First-principles data

GGA-PBEsol gives NiAs-type NbS (under uniaxial strain of +2% in the [1-100] direction, other dimensions fixed) a density of states within about 0.2 eV of the Fermi level of 0.660 states/eV per atom, a mean Fermi velocity of 5.163 10⁵ m/s, an energy relative to the unstrained cell of 4.681 meV/atom and a uniaxial stress, positive in tension of 5.039 GPa.
r²SCAN gives WH in P63/mmc (-4.5% biaxial strain in the (0001) plane, other dimensions held) a density of states within about 0.2 eV of the Fermi level of 0.319 states/eV per atom, a mean Fermi velocity of 5.357 10⁵ m/s, an energy relative to the unstrained cell of 91.75 meV/atom and a mean in-plane stress, positive in tension of -41.58 GPa.
r²SCAN+SOC gives Ga3Al2Bi5 in I-4m2 a density of states within about 0.2 eV of the Fermi level of 0.074 states/eV per atom.
vdW-DF-cx gives α-Ti a density of states within about 0.2 eV of the Fermi level of 1.102 states/eV per atom, a mean Fermi velocity of 2.759 10⁵ m/s, a Drude plasma energy (mean over directions) of 3.938 eV, a Drude plasma energy (in the basal plane) of 3.914 eV, a Drude plasma energy (along c) of 3.984 eV and a resistivity times mean free path, ρλ (mean over directions) of 11.49 10⁻¹⁶ Ω m². Experimentally, it has a plasma energy of 2.52 eV (Drude fit by eye to infrared optical constants).